low cristobalite (SiO₂)
functional: PET-MAD-S 1.6 (machine-learned potential)
volume per atom: 14.4 Å3/atom
experimental value: volume = 14.27 Å³/atom (296 K, diffraction)

N1 Zr1, slab model of the (10-10) surface, approx. thickness 11 Å, C instead of the outermost N
functional: PBEsol
work function Φ: 4.62 eV

Te2 Zr1 (P-3m1, trigonal), freestanding sheet, 3L
functional: PBE+D3(BJ)
cleaving energy: 0.62 J m⁻²

Fe2 Ni9 Pt1 (P-3m1, trigonal), (0001) facet, film thickness 18.6 Å
functional: PBE
computed bandgap energy: 0.00 eV

Mg1 O1 (Fm-3m, cubic), (001) facet, film thickness 6.3 Å
functional: HSE06@PBE
conduction band minimum below the vacuum level: 1.44 eV
experimental value: Mg1 O1 (Fm-3m): electron affinity = 1 eV

Al4 C2 O1 S1 (Pm, monoclinic)
functional: RPBE
remark: doubtful: it includes the strain energy of another functional's geometry
energy of mixing ΔE_mix (reference states: Al₂CO and Al₂CS, both in space group R3m): 12.72 meV atom⁻¹

zinc-blende AlAs (F-43m, cubic)
functional: PBEsol
computed widest DOS gap near the Fermi level E_F: 1.330 eV
computed electronic gap between occupied and empty levels: 1.330 eV
experimental value: band gap = 2.16 eV

ordered Hf₀.₅Ti₀.₅ (C2, monoclinic), (100) facet, film thickness 6.6 Å
functional: PBEsol
work function Φ: 3.75 eV

Bi3 S2 Sb1 Se1 Te3 (Cm, monoclinic)
functional: LDA
remark: doubtful: it includes the strain energy of another functional's geometry
heat of formation: -0.24 eV atom⁻¹

ordered GaAs₀.₂₅P₀.₇₅ (P-43m, cubic)
functional: PET-OMAD-S (machine-learned potential)
polycrystalline shear modulus in the Voigt-Reuss-Hill approximation: 41.92 GPa
Young's modulus (Voigt–Reuss–Hill average): 105.7 GPa
maximum zone-centre phonon frequency ω_max of the modelled cell: 345.9 cm-1
energy of mixing ΔE_mix (reference states: GaAs and GaP, both in space group F-43m): 4.980 meV atom⁻¹
ν_VRH: 0.261
theoretical Vickers hardness (H_v, empirical model): 6.330 GPa

ordered NbAs₀.₅P₀.₅ (Imm2, orthorhombic), (010) facet, film thickness 8.5 Å
functional: r²SCAN+D3(BJ)-ATM
work function Φ: 4.62 eV

In (Im-3m), (111) surface, 8.6 Å film
functional: PBE
work function Φ: 3.86 eV
experimental value: In (I4/mmm): work function = 4.2 eV (clean surface in vacuum)

Pb3 S2 Se1 (P-3m1, trigonal), Te(Se) defect, 1-in-4 replacement
functional: LDA
computed electronic gap between occupied and empty levels: 0.000 eV

pyrite-type PdSb₂, (001) facet, film thickness 9.7 Å
functional: PBEsol
work function Φ: 4.33 eV

Co1 Fe1 Ni1 (I4mm, tetragonal)
functional: PET-OMat-S (machine-learned potential)
polycrystalline shear modulus in the Voigt-Reuss-Hill approximation: 56.03 GPa
Young's modulus (Voigt–Reuss–Hill average): 151.4 GPa
C11: 316.0 GPa
C12: 65.42 GPa
C13: 130.7 GPa
C33: 244.3 GPa
experimental value: Co1 Fe1 Ni1 (alloy, Fm-3m): shear modulus = 65 GPa (isotropic average from single-crystal sound velocities); Co1 Fe1 Ni1 (Fm-3m): Young's modulus = 162 GPa (polycrystal)

Bi1 Br4 S4 Sb3 (Pm, monoclinic)
functional: PBE+D3
directional harmonic mean hole mass ⟨1/m_h*⟩⁻¹: 0.786 m0